Simulation summary

Within PBE0@PBE, indium aluminum oxide (InAl3O6) in No. 146 (+1.5% (10-10) biaxial strain, out-of-plane dimension fixed) is found to have a computed band gap of 5.7 eV.
Within PBEsol, Mn2Cd2SeTe3 in No. 8 (+3% biaxial strain parallel to (001)) is found to have a magnetic moment of 1.2 μB per atom.
Within r2SCAN, Sr3InCoO6 in R-3c is found to have a maximum local spin moment of 0.000 μB.
Within LDA, In2AsSb in No. 21 (ε_[100] = -1.5%, uniaxial) is found to have an atomic volume of 24 Å^3/atom.
Within PBEsol, Mg3ZnO4 in P3m1 (+3% biaxial strain in the (11-20) plane) is found to have a computed minimum direct band gap of 1.908 eV.
Within PBEsol, gallium aluminum arsenide (Ga2Al3As5) in No. 5 is found to have a computed band gap of 1.3 eV.
AsZrN2Cl in No. 119 was studied in PBEsol, where its computed band gap equals 0.0 eV.
LiRuZn2 intermetallic in No. 225 was studied in PBE, where its formation energy equals -0.1 eV/atom.
Within PBEsol, titanium chromium aluminum carbide (TiCr3Al2C2) in No. 156 (shear strain of +3.38% between the [1-100] and [11-20] directions) is found to have a DOS near E_F (about ±0.2 eV) of 0.607 states/eV per atom, a total energy per atom referenced to zero strain of 5.668 meV atom⁻¹ and a σ_shear of 4.677 GPa.
Within PBE, Re3B in Cmcm (at 8 GPa) is found to have a maximum distance from Re to its first-shell neighbors of 2.234 angstrom and a volumetric strain of -2.051 %.
When unstrained InTe (Fm-3m) is measured, the volume is 29.22 Å³/atom (diffraction). Within PET-OMat-S (machine-learned potential), rock-salt indium monotelluride (-3.6% biaxial strain parallel to (001)) is found to have an atomic volume of 30 Å^3/atom.
In the lab, unstrained Y2GeO5 (C2/c) shows a volume of 14.09 Å³/atom (300 K, diffraction). Within PET-OMat-S (machine-learned potential), Y2GeO5 in C2/c (+2.4% biaxial strain in the (100) plane) is found to have an atomic volume of 15 Å^3/atom.
Within PBE, potassium gold sulfide (KAu3S2) in No. 12 (-2.25% biaxial strain parallel to (001)) (remark: doubtful) is found to have a hole conductivity effective mass (directional harmonic mean) of 0.339 mₑ.
Within LDA, ZrCoBi intermetallic in No. 216 is found to have a CBM effective mass of 1.63 mₑ.
Sr2HfTiO6 in Amm2 (+1.5% biaxial strain in the (001) plane) was studied in MACE-MPA-0 (machine-learned potential), where its atomic volume equals 14 Å^3/atom.
zirconium silicate (ZrSiO4) in No. 216 was studied in PBEsol (remark: doubtful), where its hole conductivity effective mass (directional harmonic mean) equals 2.071 mₑ.
lithium gold selenide (LiAuSe) in No. 194 (same cell size and shape as LiAuTe) was studied in PBEsol (remark: without LO-TO splitting), where its highest optical phonon frequency at Γ equals 181 cm^-1.
Within PBE, SnSiO4 in No. 113 is found to have an ε(0) of 17.
Sn2GeSi in No. 25 (+1% biaxial strain parallel to (001)) was studied in PET-OMat-S (machine-learned potential), where its total energy per atom referenced to zero strain equals 1.431 meV atom⁻¹ and its ⟨σ_∥⟩ (tension positive) equals 0.793 GPa.
Within MACE-MPA-0 (machine-learned potential), spinel V3O4 (-1.2% biaxial strain parallel to (001)) is found to have an atomic volume of 11 Å^3/atom.
Ca2Pb3SnSb2 in P-4m2 was studied in PBE, where its atomic volume equals 29 Å^3/atom.
Within SevenNet-0 (machine-learned potential), barium calcium titanium oxide (Ba2CaTi3O9) in No. 123 (remark: without LO-TO splitting) is found to have a highest optical phonon frequency at Γ of 784 cm^-1.
Within PBEsol, In3P2As in No. 156 is found to have an atomic volume of 26 Å^3/atom.
Within PET-OMAD-S (machine-learned potential), sodium bismuth sulfide (NaBiS2) in No. 166 (-1.5% biaxial strain parallel to (0001)) is found to have a total energy per atom referenced to zero strain of 2.995 meV atom⁻¹ and a ⟨σ_∥⟩ (tension positive) of -1.373 GPa.